First-principles data

Compound	Space group	System	Method	Remark	Ionization potential [eV]	lab value
rutile TiO2	P42/mnm	(110) surface, 13.0 Å film	HSE06	-	8.42	ionisation energy 8 eV ((110) face)
wurtzite gallium(III) nitride(10-10)	-	5.5 Å thick layer	PBEsol	-	5.81	GaN (P63mc): ionisation energy 7.5 eV (p-type; sum of electron affinity and band gap)
MoSTe	P-3m1, trigonal	2D form, 1 layer thick	vdW-DF-cx	doubtful	4.43	-
BeZn2S2Se(11-20)	P3m1, trigonal	3.7 Å thick layer	HSE06@PBE	-	7.00	-
Ga3AsN2	Cmc21	(010) surface, 8.9 Å film	PBEsol	-	5.29	-
LaYO3	P3m1	(11-20) surface, 7.6 Å film	PBEsol	-	4.23	-
β-trisilicon tetranitride(0001)	P6_3/m, hexagonal	7.3 Å thick layer	PBE+D3(BJ)	-	5.76	-
GeSe	-	sheet	PW91	-	4.51	-
Mg3HgSTe3(11-20)	P3m1, trigonal	4.5 Å thick layer	PW91	-	5.62	-
cadmium mercury telluride CdHgTe2	Pmc2_1, orthorhombic	(110) surface, 4.0 Å thick layer	PBEsol	-	5.18	-
rock salt sodium iodide(110)	-	11.3 Å thick layer	r2SCAN	-	5.80	NaI (Fm-3m): ionisation energy 7.3 eV (photoemission threshold)
α-PbF2	Pnma	(010) surface, 5.8 Å film	PBEsol	-	6.13	-